vulcanite CuTe, +4.5% biaxial strain parallel to (001) | r2SCAN+D3(BJ) | volume per atom: 23.2 Å^3/atom [observed: unstrained CuTe (Pmmn): volume 22.45 Å³/atom (diffraction)]
ordered AlP0.75As0.25 (space group R3m), pressure: 8 GPa | HSE06 | theoretical band-gap energy: 1.83 eV
wurtzite TeZn (space group P63mc), pressure: 0.5 GPa | PBEsol | volume per atom: 27.7 Å^3/atom [observed: TeZn (P63mc) at ambient pressure: volume 27.59 Å³/atom (diffraction)]
CsInS2 (space group C2/c) | r2SCAN | volume per atom: 35.4 Å^3/atom
ordered RbTa0.5Nb0.5S3 (space group Imm2) | TM (remark: doubtful: the cells may differ in a second way, such as a distortion that only some of them made, so their differences needn't come from the stated change) | theoretical band-gap energy: 1.48 eV
B2 CoFe, -1.2% biaxial strain parallel to (110) | HSE06 | DOS within ~0.2 eV of E_F: 0.133 states/eV per atom | spin polarization near the Fermi level: 70.63 % | highest spin moment of any atom: 3.326 μB | strain energy: 3.948 meV per atom | mean biaxial stress (tension positive): -4.786 GPa [observed: unstrained CoFe (Pm-3m): ordered moment 2.9 μB (for Fe)]
GaS (space group R-3m), shear strain of +0.75% between the [11-20] and [0001] directions | HSE06+D3 (remark: without LO-TO splitting) | ω_max(Γ): 371 cm⁻¹ [observed: GaS (3R rhombohedral R-3m): highest zone-centre phonon 362 cm⁻¹ (film, Raman)]
Sc2SiTe (space group R-3m) | PET-OMat-S (machine-learned potential) | volume per atom: 23.1 Å^3/atom
CrHf4W (space group P4/mmm) | HSE06 | theoretical band-gap energy: 0.00 eV
Ge2NbSc2Ti (space group P-4m2) | r2SCAN | DOS within ~0.2 eV of E_F: 0.725 states/eV per atom | ħω_p (directional average): 2.507 eV | ω_p (basal plane): 2.640 eV | ω_p ∥ c: 2.216 eV | product of resistivity and electron mean free path, averaged over directions: 21.48 10⁻¹⁶ Ω m² | ρλ perpendicular to the c-axis: 19.32 10⁻¹⁶ Ω m²
CuGaRhTi (space group F-43m) | BEEF-vdW | bulk modulus B: 153 GPa
Sc2SeSi (space group R-3m) | AM05 | theoretical band-gap energy: 0.00 eV
Pb2MgSnTe4 (space group R3m), +2% biaxial strain in the (11-20) plane, other dimensions held | PBEsol | theoretical band-gap energy: 0.38 eV
HfMnTi4 (space group C2/m), -2.4% biaxial strain parallel to (001) | r2SCAN | volume per atom: 16.1 Å^3/atom
AgPdSc (space group I4mm) | BEEF-vdW | volume per atom: 18.5 Å^3/atom
Al3Sc2Zn (space group P63/mmc) | PBEsol | lowest ω_opt(Γ) (< 0 if imaginary): 102.7 cm⁻¹ | phonon-limited basal-plane resistivity at 300 K: 38.29 micro-ohm cm | c-axis ρ_e-ph at 300 K: 23.43 micro-ohm cm | e-ph coupling constant: 0.406 | electron mean free path at 300 K: 4.368 nm
ordered GeAs0.25P0.75 (space group I4mm), pressure: 3 GPa | PBEsol (remark: without LO-TO splitting) | ω_max(Γ): 331 cm⁻¹
O4Sr3Zn (space group I-42m) | SevenNet-0 (machine-learned potential) | ΔH_f: -2.30 eV per atom
InNi2Ta (space group Fm-3m) | HSE06 | ΔH_f: -0.23 eV per atom
Na6Al2AsP3 (space group Cm) | r2SCAN | low-frequency dielectric constant: 15.3
Mn2OSe (space group I-42d), using the Zn2OSe cell parameters | r2SCAN | mean nearest-neighbour (NN) spacing: 2.108 Å | ⟨d_NN⟩ (Mn site, 2-fold coordination): 1.988 Å
CuGe2IrSr (space group I-4m2) | PET-OMat-S (machine-learned potential) | Hill shear modulus: 30.90 GPa | aggregate Young's modulus Y (VRH): 81.11 GPa | elastic constant C11: 127.5 GPa | elastic constant C12: 34.46 GPa | elastic constant C13: 58.34 GPa | elastic constant C33: 92.88 GPa
La2PdAl6 (space group P-3m1) | PET-MAD-S 1.6 (machine-learned potential) | volume per atom: 20.8 Å^3/atom
Li2LaYTe4 (space group P2/m) | PBEsol (remark: without LO-TO splitting) | ω_max(Γ): 230 cm⁻¹